Calculated properties

HSE06 hybrid DFT predicts that In4Ga2NSb5 in P3m1, No. 156 has a calculated band gap of 0.0 eV.
DFT (PBE) predicts that cubic perovskite BaMoO3 in Pm-3m, No. 221 (at 15 GPa) has a calculated band gap of 0.0 eV.
DFT (PBE) predicts that ScIn2GaO6 in P-6m2 (at 2 GPa) has a calculated band gap of 1.8 eV.
DFT (PBEsol) gives Pb3Si5 in Pmm2 (+2% biaxial strain in the (001) plane, other dimensions held) a calculated band gap of 0.0 eV.
In the lab, LaNbO4 (C2/c) shows an optical gap of 4.35 eV (from a fit that allows for excitons, at an unstated temperature, by diffuse reflectance, on a powder). HSE06 hybrid DFT predicts that LaNbO4 in P-4m2, No. 115 (on the lattice of YNbO4) has a calculated band gap of 2.6 eV.
rev-vdW-DF2 gives SnSi2O6 in C2, No. 5 a calculated band gap of 3.3 eV.
DFT (PBEsol) gives MnFe5 in P2/m, No. 10 (-1% biaxial strain in the (010) plane) a calculated band gap of 0.0 eV.
In experiments on Na3Sb (P63/mmc), the band gap is 1.1 eV (α). HSE06@PBE predicts that Na3As-type Na3Sb has a calculated band gap of 1.0 eV.
When CdSe (P63mc) is measured, the band gap is 1.7 eV (hexagonal). HSE06@PBE gives wurtzite CdSe in P63mc a calculated band gap of 1.4 eV.
Measurements on In0.5Ga0.5N (alloy, wurtzite, P63mc) find a band gap of 1.75 eV (film, 295 K, optical absorption). DFT (PBE) predicts that ordered In0.5Ga0.5N in P3m1, No. 156 (-1.5% biaxial strain in the (0001) plane) has a calculated band gap of 0.4 eV.
When Al1.5Ga0.5O3 (alloy, R-3c) is measured, the band gap is 7.88 eV (film, XPS energy-loss onset). DFT (PBEsol) predicts that ordered Al1.5Ga0.5O3 in R-3, No. 148 has a calculated band gap of 4.8 eV.
optB88-vdW predicts that MgSnO2 in Pm, No. 6 (at 2.5 GPa) has a calculated band gap of 1.2 eV.